[r2SCAN meta-GGA] FeMnB(110) surface (space group C2/m, #12): WF = 4.81 eV
[r2SCAN, harmonic] erlichmanite (osmium disulfide): min. optical phonon freq. at Γ (DFT-r2SCAN, neg. if imag.) = 140 1/cm, r2SCAN wavenumber of the highest optical mode at Γ excluding the non-analytical term = 460 1/cm, lowest phonon frequency at cell-doubling wave vectors from r2SCAN (negative values denote imaginary modes) = 100 1/cm, frequency of the most unstable phonon mode from r2SCAN (negative, or 0 if all modes are stable) = 0 1/cm, max. phonon freq. (r2SCAN) = 471 1/cm, mean phonon wavenumber at the r²SCAN level = 300 1/cm
[r2SCAN meta-GGA] ScY5N6 (space group C2/m, #12): B_0 = 174 GPa
[r2SCAN meta-GGA] epsilon-nickel nitride: volume = 9.6 Å³/atom
[r2SCAN meta-GGA] CoTa2 (space group I4/mcm, #140): net magnetic moment μ = 0.00 μ_B/atom
[r2SCAN+U+rVV10] rutile TiO2 (space group P42/mnm): formation energy per atom = -3.30 eV per atom; vs experimental value: formation enthalpy -225.7 kcal/mol (rutile)
[HSE06 hybrid DFT] AlFe3Li4O8 (space group P-4m2, #115): net magnetic moment μ = 0.00 μ_B/atom
[r2SCAN meta-GGA] Sc2O3 (space group P-3m1): net magnetic moment μ = 0.00 μ_B/atom
[r2SCAN meta-GGA] NiTaP (space group Pnma, #62): crystallographic density D_x = 11.76 g/cm3, decomposition energy ΔE_d (compound minus competing phases) = 0 meV per atom, E_coh per atom = 6.14 eV per atom, electronic density of states at the Fermi level N(E_F) = 0.13 per eV per atom
[r2SCAN meta-GGA] C15 HfW2 (space group Fd-3m): shear modulus μ = 103 GPa, Young's modulus E = 268 GPa
[r2SCAN meta-GGA] CuMnTi2 (space group Fm-3m, #225): crystallographic density D_x = 6.57 g/cm3, decomposition energy ΔE_d (compound minus competing phases) = 73 meV per atom, E_coh per atom = 4.19 eV per atom, electronic density of states at the Fermi level N(E_F) = 0.88 per eV per atom
[r2SCAN meta-GGA] MgCsH3 (space group R-3m, #166): formation energy per atom = -0.34 eV per atom
[r2SCAN meta-GGA] TiHf2N3 (space group P-3m1, #164): formation energy per atom = -1.88 eV per atom
[HSE06 hybrid DFT] sodium dititanate (Na2Ti2O5) (space group C2/m, #12): calculated bandgap = 4.87 eV
[r2SCAN+rVV10] Rb2AgVSe4 (space group Fddd): formation energy per atom = -1.01 eV per atom
[a photovoltaic cell's simulation (drift-diffusion, with HSE06's gap and AMSET on r2SCAN's bands)] RbGe3As3 (space group Pnma, #62): light-to-electricity conversion efficiency under the lamp = 16.1 %, fill factor (FF) under the lamp = 71 %, J_sc/P_in under the lamp = 430 mA/W, PV cell open circuit voltage under lamp irradiation = 0.53 V
[r2SCAN+rVV10] NbCsSBr4 (space group C2, #5): shear modulus μ = 8 GPa, Young's modulus E = 21 GPa
[r2SCAN meta-GGA] Ca10Si3O12(SO4)3F2 (space group P-6): net magnetic moment μ = 0.00 μ_B/atom
[r2SCAN meta-GGA] Sn2Cd2As3N(001) surface (space group C2, #5): ionization energy = 5.06 eV
[r2SCAN meta-GGA] tetragonal zircon bismuth vanadate (space group I41/amd, #141): formation energy per atom = -2.12 eV per atom
[r2SCAN meta-GGA] Co2ErB2(105) surface (space group I4/mmm, #139), ISPIN = 1: surface formation energy = 2.37 J m⁻²
[r2SCAN meta-GGA] RuSrSi (space group P4/nmm, #129): volume = 25.5 Å³/atom
[r2SCAN meta-GGA] ZnLi2GeS4 (space group I-42m, #121): volume = 19.7 Å³/atom; vs experimental value: ZnLi2GeS4 (Pc): volume 19.84 Å³/atom (296 K, diffraction)
[G₀W₀@HSE06] MgFeCrO4 (space group Imma): spin-conserving E_g^dir (G0W0/HSE06) = 3.63 eV, spin splitting of the conduction band edge (HSE06+G0W0) = 1.95 eV, HSE06+G0W0 band gap = 3.63 eV, VBM exchange splitting ΔE_ex (G₀W₀/HSE06) = 0.65 eV
[HSE06 hybrid DFT] mercury ferrite (HgFe2O4) (space group Fd-3m, #227): calculated bandgap = 2.45 eV
[full matrix elements in PBEsol, on HSE06's bands] Cd3AsI3 (space group Pm, #6), carriers: electrons: mobility of electrons from a full-matrix-element calculation = 280 cm2/V·s
[revTPSS] Ag2Pd (space group P-3m1, #164): calculated bandgap = 0.00 eV
[r2SCAN meta-GGA] Cu2Al6O17B4(10-1) surface (space group Cm, #8): surface formation energy = 0.94 J m⁻²
[r2SCAN meta-GGA] beta-tellurium trioxide(02-21) surface: surface formation energy = 1.45 J m⁻²
[r2SCAN meta-GGA] FeNi5P (space group P4/mmm): crystallographic density D_x = 8.05 g/cm3, decomposition energy ΔE_d (compound minus competing phases) = 10 meV per atom, E_coh per atom = 4.77 eV per atom, electronic density of states at the Fermi level N(E_F) = 0.24 per eV per atom
[HSE06 hybrid DFT] NbInO3 (space group R3m, #160): calculated bandgap = 1.30 eV
[r2SCAN meta-GGA] Ni2Co3Y (space group P6/mmm, #191): volume = 13.6 Å³/atom